LDA predicts that CsTaO3 (cesium tantalum oxide) in R-3 (remark: doubtful: it relaxed to a cell whose proportions differ from the given one's by over 8%) has a volume per atom of 16.7 Å³/atom.

r²SCAN predicts that YIn3O6 (yttrium indium oxide) in R3 has a volume per atom of 13.2 Å³/atom.

r²SCAN predicts that TaZrC in P3m1 has a volume per atom of 15.3 Å³/atom.

When SnO2 (P42/mnm) is measured, the volume is 11.91 Å³/atom (diffraction). optPBE-vdW predicts that SnO2 in C2/m has a volume per atom of 14.6 Å³/atom.

r2SCAN+SOC gives NaAgF6 (sodium silver fluoride) in R-3 a volume per atom of 13.9 Å³/atom.

optB86b-vdW gives MgSc2O (magnesium scandium oxide) in R-3m a volume per atom of 17.1 Å³/atom.

HSE predicts that the Y-Zr-Ti-Zn compound Y4ZrTiZn6 in C2/m has a volume per atom of 21.2 Å³/atom.

MACE-MPA-0 (machine-learned potential) gives KTlCu4Nb2S8 in Pm (+1% equibiaxial strain in (100)) a volume per atom of 25.0 Å³/atom.

BEEF-vdW gives La2InTe in Cmcm a volume per atom of 34.3 Å³/atom.

HSE gives the Nb-W compound NbW4 in I4/m a volume per atom of 16.1 Å³/atom.

HSE predicts that Sc2Si3 in Imm2 has a volume per atom of 18.0 Å³/atom.

r²SCAN gives the Zr-Li-Ag compound Zr4LiAg in P4/mmm a volume per atom of 21.5 Å³/atom.